Al3Co2W3 (space group P-62m, No. 189), (11-20) in-plane biaxial strain of +1.2% by EAM (force field) (remark: doubtful: the cells may differ in a second way, such as a distortion that only some of them made, so their differences needn't come from the stated change) -> E_strained − E_unstrained -78.37 meV/atom, avg. in-plane stress (+ = tension) 1.855 GPa
CoNi3TaGe (space group P3m1) by MACE-MPA-0 (machine-learned potential) -> shear modulus (VRH average) 60.19 GPa, modulus of elasticity (Hill average) 165.2 GPa, C11 336.5 GPa, C12 194.6 GPa, C13 149.3 GPa, C33 294.2 GPa
Al3Sb2As (space group Cmcm) by r2SCAN -> distance from As to its farthest first-shell neighbor 2.767 Å
Co3MoRu6 (space group P3m1, No. 156), (10-10) in-plane biaxial strain of +2% by r2SCAN -> calculated E_gap 0.00 eV
CoNi4Si10 (space group C2/m, No. 12), -3% strain along the [001] axis, no transverse cell relaxation by PBEsol -> density of electronic states g(E) within roughly 0.4 eV on either side of the Fermi level 0.226 states/eV per atom, E_strained − E_unstrained 11.95 meV/atom, longitudinal stress in uniaxial tension (+) or compression (−) -10.12 GPa
Au5In2Ni (space group Pmm2, No. 25) by MACE-MPA-0 (machine-learned potential) -> incompressibility 110 GPa
WZn2Zr5 (space group I4/mmm, No. 139) by HSE06 -> density of electronic states g(E) within roughly 0.2 eV on either side of the Fermi level 0.882 states/eV per atom
ScTaMoIr (space group F-43m), on the lattice of TiTaMoIr by HSE06 -> C44 97.19 GPa, ν_H 0.313, speed of sound (longitudinal, polycrystalline) 5.508 km s⁻¹, S-wave velocity of the polycrystalline material 2.874 km s⁻¹, elastic-constant Debye temperature T_D 383.6 K
Ag3Pd5 (space group Imm2, No. 44) by PBEsol -> average volume per atom 15.3 Å³ per atom
Ge3Ni2Sc2 (space group Cmcm, No. 63) by PBEsol -> density of electronic states g(E) within roughly 0.4 eV on either side of the Fermi level 0.456 states/eV per atom, shear modulus (VRH average) 75.93 GPa, modulus of elasticity (Hill average) 190.1 GPa, ν_H 0.252, speed of sound (longitudinal, polycrystalline) 5.918 km s⁻¹, S-wave velocity of the polycrystalline material 3.408 km s⁻¹
ordered In0.5Al0.5P (space group P3m1, No. 156) by HSE06 -> calculated smallest direct gap 2.466 eV, hole conductivity effective mass (directional harmonic mean) 0.327 m₀ [observed: In0.5Al0.5P (alloy, F-43m): smallest direct gap = 2.69 eV (film, 5 K)]
Co3IrNi (space group Imm2, No. 44), under biaxial strain of +2% in the (010) plane, other dimensions fixed by PBEsol -> density of electronic states g(E) within roughly 0.4 eV on either side of the Fermi level 1.359 states/eV per atom, max. atomic spin moment m_s 1.674 μ_B, E_strained − E_unstrained 14.79 meV/atom, avg. in-plane stress (+ = tension) 10.28 GPa
SC16 AsGa by GFN1-xTB (tight binding) -> incompressibility 54 GPa [observed: AsGa (zincblende, F-43m): bulk modulus = 75.5 GPa (300 K)]
PS2Sc4Se (space group P2/m, No. 10), (100) in-plane biaxial strain of -1% by PBEsol -> average volume per atom 17.8 Å³ per atom
CoV4Zn4 (space group I4/mmm, No. 139) by r2SCAN -> density of electronic states g(E) within roughly 0.2 eV on either side of the Fermi level 0.628 states/eV per atom
B2OTi3 (space group C2/m, No. 12) by r2SCAN+D3(BJ)-ATM -> density of electronic states g(E) within roughly 0.4 eV on either side of the Fermi level 0.254 states/eV per atom
CrNi2 (space group Pnma, No. 62) by TM -> density of electronic states g(E) within roughly 0.4 eV on either side of the Fermi level 1.237 states/eV per atom
CePtSi (space group P6_3/mmc, No. 194) by SevenNet-0 (machine-learned potential) -> average volume per atom 20.7 Å³ per atom
ordered W0.25Mo0.75N (space group C2/m, No. 12) by r2SCAN+rVV10 -> density of electronic states g(E) within roughly 0.2 eV on either side of the Fermi level 0.412 states/eV per atom
BeCu2SiS4 (space group Aem2) by LDA -> energy difference ΔE with respect to the I-42m ordered configuration -17.56 meV/atom
Be2SSe4Zn3 (space group I-4m2, No. 119) by PBEsol -> incompressibility 73 GPa
Pt3S3Se2Te (space group Cm, No. 8), (001) in-plane biaxial strain of -0.8% by PBEsol -> cell parameter a 11.79 Å, lattice parameter b 3.673 Å, lattice parameter c 8.334 Å, theoretical density 8.971 g/cc, nearest-neighbor distance averaged over all atoms 2.436 Å, d_min(S–first shell) 2.355 Å
Zr3TiNb2Ge4 (space group Amm2), +2.25% shear strain between [001] and [010] by PBEsol -> density of electronic states g(E) within roughly 0.2 eV on either side of the Fermi level 0.473 states/eV per atom, E_strained − E_unstrained 2.644 meV/atom, τ_shear 2.152 GPa
AlCoMnRh (space group F-43m, No. 216) by HSE06 -> density of electronic states g(E) within roughly 0.2 eV on either side of the Fermi level 0.459 states/eV per atom, spin polarization ratio near the Fermi energy -48.63 %, shear modulus (VRH average) 72.62 GPa, modulus of elasticity (Hill average) 185.3 GPa, C11 207.6 GPa, C12 102.9 GPa